hcp lead, starting from hexagonal close packing
functional: PBEsol
density: 11.58 g/cm³
mean distance to the nearest neighbour: 3.465 Å
lattice constant a: 3.465 Å
lattice constant c: 5.714 Å
shortest distance from Pb to another atom: 3.465 Å
observed: a = 3.48, c = 5.59 Å (diffraction); Pb (Fm-3m): density = 11400 kg/m³, or 11.4 g/cm³ (annealed)

CaZnAl6 [P4/mmm]
functional: r²SCAN
density: 2.816 g/cm³
mean distance to the nearest neighbour: 2.673 Å
lattice constant a: 4.348 Å
lattice constant c: 8.342 Å
mean distance from the Zn site to its 8 nearest neighbours: 2.592 Å

Cd5ZnMgO7 [Cm, No. 8]
functional: r²SCAN
density: 6.101 g/cm³
mean distance to the nearest neighbour: 2.065 Å
lattice constant a: 24.95 Å
lattice constant b: 3.440 Å
lattice constant c: 4.940 Å
β of the conventional cell: 101.4 °

Cu2InLaO4 [P2/m, No. 10]
functional: r²SCAN
density: 5.804 g/cm³
mean distance to the nearest neighbour: 1.932 Å
mean distance from La to its 6 nearest neighbours: 2.418 Å
mean distance from In to its 6 nearest neighbours: 2.230 Å

Cs3TaSe2Po2 [Fmm2]
functional: PBEsol
density: 5.370 g/cm³
mean distance to the nearest neighbour: 2.896 Å
lattice constant c: 9.160 Å
mean distance from the Cs site to its first shell of neighbours: 3.729 Å

Ag5Y [F-43m, No. 216]
functional: PBEsol
density: 9.249 g/cm³
mean distance to the nearest neighbour: 2.861 Å
lattice constant a: 7.670 Å
mean distance from the Y site to its 16 nearest neighbours: 3.216 Å

ZnCuTi2 [I4/mmm, No. 139]
functional: PBEsol
density: 6.549 g/cm³
mean distance to the nearest neighbour: 2.719 Å
lattice constant a: 3.845 Å
lattice constant c: 7.707 Å
mean distance from the Cu site to its 12 nearest neighbours: 2.721 Å

ordered HgSe0.125Te0.875 [P-4m2, No. 115]
functional: r²SCAN
density: 7.700 g/cm³
mean distance to the nearest neighbour: 2.799 Å
lattice constant a: 9.237 Å
lattice constant c: 6.513 Å
mean distance from the Hg site to its 4 nearest neighbours: 2.826 Å

Ca4Sr2Te3Se3 [C2/m, No. 12]
functional: r²SCAN
density: 4.269 g/cm³
mean distance to the nearest neighbour: 3.059 Å
lattice constant a: 7.702 Å
lattice constant b: 13.32 Å
lattice constant c: 7.681 Å
β of the conventional cell: 109.4 °

ordered MgSe0.25Te0.75 [Cmmm, No. 65]
functional: r²SCAN
density: 4.666 g/cm³
mean distance to the nearest neighbour: 2.883 Å
lattice constant a: 8.261 Å
lattice constant b: 11.67 Å
lattice constant c: 4.129 Å
mean distance from the Mg site to its 6 nearest neighbours: 2.920 Å

Sn2CSi [R3m]
functional: r²SCAN
density: 5.899 g/cm³
mean distance to the nearest neighbour: 2.484 Å
lattice constant a: 3.244 Å
lattice constant c: 51.44 Å
mean distance from the C site to its 4 nearest neighbours: 2.120 Å

CuWNbTi [Pmmm, No. 47]
functional: r²SCAN
density: 10.37 g/cm³
mean distance to the nearest neighbour: 2.704 Å
lattice constant a: 3.242 Å
lattice constant b: 4.329 Å
lattice constant c: 4.429 Å
mean distance from the Cu site to its 8 nearest neighbours: 2.724 Å